ScNbO4 in No. 115 was studied in PBE, where its calculated band gap equals 1.9 eV. Experimentally, ScNbO4 (monoclinic wolframite-type, P2/c) has a band gap of 4.8 eV (powder, UV-vis diffuse reflectance).
Within PBEsol, GeSb2Se2Te2 in R-3m is found to have an atomic volume of 26 A^3/atom.
Within PBEsol, coesite (SiO2) in C2/c (-1.5% biaxial strain in the (001) plane) is found to have a unit cell dimension a of 7.069 Å, a b-axis length of 12.25 Å, a lattice parameter c of 7.174 Å, a density ρ of 2.937 g/cm3, a mean NN distance of 1.613 Å and a minimum first-shell coordination distance d_min of O of 1.596 Å. In the lab, SiO2 (coesite (monoclinic), C2/c) shows a = 7.136, b = 12.369, c = 7.174 Å (single crystal, single-crystal X-ray diffraction, on the paper's own axes). In the lab, unstrained SiO2 (α tridymite, C2/c) shows a density of 2270 kg/m³.
ordered In0.4Ga0.6Sb0.4As0.6 in No. 44 was studied in PET-OMAD-S (machine-learned potential), where its atomic volume equals 27 A^3/atom.
Hf2TiMoN4 in No. 160 was studied in PET-OMAD-S (machine-learned potential), where its heat of formation equals -1.5 eV/atom.
Within PBEsol, YCr5Fe7 in Imm2 is found to have a first-shell Cr bond distance (max.) of 2.611 Å.
Within r2SCAN, In3Cu5O4 in No. 8 (at 5 gigapascals) is found to have an atomic volume of 15 A^3/atom.
Within LDA, PbBr2 in No. 136 is found to have an atomic volume of 36 A^3/atom. In the lab, PbBr2 (Pnma) shows a volume of 30.32 Å³/atom (diffraction).
Within PBE, SnC3O8 in No. 5 is found to have an atomic volume of 10 A^3/atom.
orthorhombic Sb2Se3 in No. 62 (+2% biaxial strain parallel to (100)) was studied in r2SCAN+D3(BJ), where its hole conductivity effective mass (directional harmonic mean) equals 0.608 m_e, its energy relative to the unstrained structure equals 4.571 meV per atom and its average in-plane stress (tensile positive) equals 1.303 GPa.
Within SevenNet-l3i5+D3(BJ) (machine-learned potential), ordered Sb0.5P0.5As2Ga2 in No. 8 is found to have a lowest zone-centre optic mode frequency (negative when imaginary) of -26.77 1/cm.
Cu3TaTe4 in No. 215 was studied in PBEsol0, where its calculated minimum direct band gap equals 2.909 eV.
Within PW91, cubic PbHfO3 in No. 221 is found to have a calculated minimum direct band gap of 2.489 eV. As measured, PbHfO3 (perovskite, Pbam) has a band gap of 3.4 eV (optical measurement).
Within vdW-DF-C09, γ-Si3N4 in Fd-3m is found to have an atomic volume of 8 A^3/atom. In the lab, Si3N4 (P63/m) shows a volume of 10.40 Å³/atom (295 K, diffraction).
Within PBEsol, In4Ga2NSb5 in P3m1 is found to have an atomic volume of 29 A^3/atom.
hexagonal ZnSe (+3% biaxial strain parallel to (0001)) was studied in GLLB-SC, where its average electron effective mass equals 0.11 m_e. In the lab, unstrained ZnSe (phase not stated) shows an electron mass of 0.16 m_e (4.2 K, photoluminescence).